{"formula": "(11-20)-oriented Co5Pd3 surface", "sg": "R3m", "case": "3.9-Å-thick slab", "xc": "r2SCAN", "mean distance to the nearest neighbour [Å]": 2.386, "distance between the film's outermost nuclei [Å]": 2.802, "shortest distance between two atoms [Å]": 2.151}
{"formula": "Ti6Sn2O", "sg": "P-3m1", "xc": "PBEsol", "remark": "without LO-TO splitting", "highest zone-center phonon [cm⁻¹]": 510}
{"formula": "Cs3PSeS2", "sg": "Cm", "xc": "PBEsol", "volume [Å³ per atom]": 34.1}
{"formula": "ordered Na0.75Li0.25O", "sg": "Cm", "xc": "AM05", "theoretical band gap [eV]": 2.05}
{"formula": "P4Ta3Ti", "sg": "C2", "xc": "PET-OMat-S (machine-learned potential)", "formation energy [eV per atom]": -0.97}
{"formula": "Cu3Au-type Ag3Au", "xc": "r2SCAN", "density of states within about 0.4 eV of the Fermi level [states/eV per atom]": 0.253}
{"formula": "(11-20)-oriented Al2Cu4Ti3 surface", "sg": "P-3m1", "case": "8.5-Å-thick slab", "xc": "LDA", "density of states within about 0.2 eV of the Fermi level [states/eV per atom]": 0.814, "spin polarisation near the Fermi level [%]": -1.35, "largest spin moment on one atom [μB]": 0.755}
{"formula": "Cr2S6Ta", "sg": "P-31m", "xc": "r2SCAN", "remark": "doubtful: it includes the strain energy of another functional's geometry", "energy of mixing from TaS2 and CrS2 in the P-3m1 structure [meV/atom]": -268.0}
{"formula": "(1 1 0)-oriented S4SnZr surface", "sg": "Imma", "case": "5.1-Å-thick slab", "xc": "r2SCAN", "mean distance to the nearest neighbour [Å]": 2.394, "distance between the film's outermost nuclei [Å]": 3.563, "shortest distance between two atoms [Å]": 2.357}
{"formula": "ordered Ba0.25Sr0.75Si2", "sg": "P-3m1", "xc": "PBEsol", "elastic Debye temperature [K]": 370.7, "highest zone-centre vibration of the computed cell [cm⁻¹]": 416.3}
{"formula": "(1 0 0)-oriented Ag7Al surface", "sg": "I4/mmm", "case": "8.1-Å-thick slab", "xc": "HSEsol", "work function [eV]": 4.41}
{"formula": "ordered Sn0.1875Si0.8125", "sg": "Cm", "xc": "LDA", "theoretical gap between filled and empty levels [eV]": 0.000}
{"formula": "MgSnZn", "sg": "Cmc2_1", "case": "Ga at the Zn position (Ga_Zn), site fraction 1/8", "xc": "PBEsol", "remark": "doubtful: it relaxed to a cell whose proportions differ from the given one's by over 8%", "substitution energy [eV]": 0.13}
{"formula": "Sc3RhGa2", "sg": "P4/mmm", "xc": "r2SCAN+D3(BJ)-ATM", "formation energy [eV per atom]": -0.82}
{"formula": "ordered Ta1.25Nb0.75C", "sg": "Cm", "case": "neutral C-site vacancy (V_C) (next to 3 Nb and 3 Ta), supercell size: 36 atoms", "xc": "HSE06", "density of states within about 0.4 eV of the Fermi level [states/eV per atom]": 0.288}
{"formula": "CaPdCuGa2", "sg": "I-4m2", "case": "(100) surface, 8.5 Å film", "xc": "r2SCAN", "work function [eV]": 3.85}
{"formula": "silver aluminate (AgAlO2)", "sg": "Pna2_1", "case": "B at the Al position (B_Al), site fraction 1/8", "xc": "PET-MAD-S 1.6+D3(BJ) (machine-learned potential)", "substitution energy [eV]": 1.94}
{"formula": "CdNa2SnTe4", "sg": "I-4", "case": "Bi at the Sn position (Bi_Sn), site fraction 1/4", "xc": "HSE06", "theoretical widest gap near the Fermi level [eV]": 0.889, "theoretical gap between filled and empty levels [eV]": 0.559, "net spin moment of the cell [μB]": 1, "largest spin moment on one atom [μB]": 0.150}
{"formula": "(0 1 0)-oriented Cu2HfSe4Tl2 surface", "sg": "C2/m", "case": "7.7-Å-thick slab", "xc": "PBEsol", "electron affinity [eV]": 4.14}
{"formula": "Ag4Ge2La3Sn2", "sg": "C2/m", "xc": "rev-vdW-DF2", "density of states within about 0.4 eV of the Fermi level [states/eV per atom]": 0.292}
{"formula": "Pt2Si2U", "sg": "Fmmm", "case": "Nb at the U position (Nb_U), site fraction 1/6", "xc": "PBEsol+D3(BJ)-ATM", "remark": "doubtful: the moment doesn't fit the electron count, so bands are partly filled on this k-mesh", "net spin moment of the cell [μB]": 2.333, "largest spin moment on one atom [μB]": 1.992}
{"formula": "TaTi2SiC4", "sg": "P3m1", "case": "(11-20) surface, 8.2 Å film", "xc": "r2SCAN+D3(BJ)", "surface energy [J/m²]": 2.24}
{"formula": "calcium orthovanadate (Ca3V2O8)", "sg": "C2/m", "case": "Ge at the vanadium position (Ge_V), site fraction 1/8", "measured": "undoped Ca3V2O8 (R3c): band gap = 3.55 eV (powder, UV-vis diffuse reflectance)", "xc": "RS-DDH", "remark": "doubtful", "theoretical widest gap near the Fermi level [eV]": 3.095}
{"formula": "zirconium monosulfide (ZrS)", "case": "(100) surface slab, ~9 Å thick, outermost S replaced by Te", "xc": "PBEsol", "theoretical band gap [eV]": 0.00}